Computed values

Q: What does HSE12s give for TaSr$_3$N$_3$ (#63) (using the Ca$_3$TaN$_3$ cell parameters)?
A: The calculated band gap is 1.45 eV.

Q: What does PBE0 give for rock-salt MgO?
A: The calculated band gap is 7.24 eV.
Experimentally, it has a band gap of 7.8 eV (magnesia).

Task: estimate the OFR2 result for Co$_2$LaGeP (#107).
Answer: calculated band gap 0.00 eV

Q: What does DSH give for TiTlAu$_3$S$_4$ (#215)?
A: The calculated band gap is 2.06 eV.

Q: What does HSE06 hybrid DFT give for ordered Zr$_2$Si$_{0.75}$Ge$_{0.25}$ (#89)?
A: The calculated band gap is 0.00 eV.

Task: estimate the r2SCAN meta-GGA result for perovskite TaKO$_3$ (strained +1.2% in shear between [001] and [110]).
Answer: calculated band gap 2.60 eV
Experimentally, unstrained TaKO3 (perovskite, Pm-3m) has a band gap of 3.6 eV.

Q: What does SCAN+rVV10 give for Os$_2$Ca$_2$SiGeC (#8)?
A: The calculated band gap is 0.00 eV.

Task: estimate the r²SCAN+SOC result for ordered In$_{0.5}$Ga$_{2.5}$BN$_4$ (#160).
Answer: calculated band gap 1.25 eV

Q: What does HSE06 hybrid DFT give for Ce2N2S (P-3m1) (on the lattice of Ce2N2Se)?
A: The calculated band gap is 2.00 eV.

Q: What does HSE12s give for GaTiZr$_2$ (#123) (using the Zr$_2$TiSn cell parameters)?
A: The calculated band gap is 0.00 eV.

Q: What does HSE06 hybrid DFT give for CdPbAg$_2$Cl$_6$ (#146)?
A: The calculated band gap is 3.99 eV.

Task: estimate the r2SCAN meta-GGA result for Heusler TiRu2Sn (Fm-3m).
Answer: calculated band gap 0.15 eV

Task: estimate the r²SCAN+SOC result for ZnRu$_3$ (#123).
Answer: calculated band gap 0.00 eV

Q: What does HSE06 hybrid DFT give for fluorite-type MgH$_2$?
A: The calculated band gap is 0.00 eV.

Q: What does SOGGA give for NiPt$_2$Mg (#12)?
A: The calculated band gap is 0.00 eV.

Task: estimate the r2SCAN meta-GGA result for Y$_2$GeS (#122).
Answer: calculated band gap 0.49 eV

Q: What does HSE06 hybrid DFT give for LiNbO3 (P4mm)?
A: The calculated band gap is 3.48 eV.
In experiments on LiNbO3 (R3c), the band gap is 3.76 eV (powder, diffuse reflectance).

Task: estimate the HSE06 hybrid DFT result for Pt$_5$Y (#216) (using the YAu$_5$ cell parameters).
Answer: calculated band gap 0.00 eV

Task: estimate the PBEsol+DMFT result for Cd2MnS3 (P63mc) (+2% biaxial strain in the (11-20) plane) (remark: not the ground state).
Answer: calculated band gap 1.60 eV

Q: What does HISS give for ordered In$_{0.5}$Al$_{0.5}$Bi (#59)?
A: The calculated band gap is 0.00 eV.

Task: estimate the DFT-LDA result for WIrRh2 (Cmcm).
Answer: calculated band gap 0.00 eV

Q: What does HSE06+D3 give for γ-GaSe (R3m) (+2% uniaxial strain along [1-100], other dimensions held)?
A: The calculated band gap is 1.68 eV.
Experiment gives unstrained GaSe (R3m) a band gap of 2.1 eV (Photoluminescence).

Q: What does vdW-DF give for AgNaF$_2$ (#194)?
A: The calculated band gap is 1.72 eV.

Task: estimate the LDA (VWN) result for NbTaHf (#156).
Answer: calculated band gap 0.00 eV

Task: estimate the HLE17 result for Ba4MgCdBi4 (Cm).
Answer: calculated band gap 0.64 eV

Task: estimate the DSH result for BeCaAsH (#156) (using the SrBeAsH cell parameters).
Answer: calculated band gap 2.32 eV

Q: What does AM05 give for Zn$_2$BeSe$_3$ (#44)?
A: The calculated band gap is 1.98 eV.

Task: estimate the MS1 result for BaIn2Ga2 (I4/mmm).
Answer: calculated band gap 0.00 eV

Task: estimate the RS-DDH result for Ta$_2$AlLuO$_8$ (#65).
Answer: calculated band gap 4.45 eV

Q: What does HISS give for MnCrNb$_2$ (#225)?
A: The calculated band gap is 0.00 eV.

Q: What does DFT-LDA give for Mg$_3$LiRbO$_4$ (#8) (using the RbLiCd$_3$O$_4$ cell parameters)?
A: The calculated band gap is 2.50 eV.

Q: What does WC give for Ag$_3$CuTl$_4$S$_4$ (#121)?
A: The calculated band gap is 0.25 eV.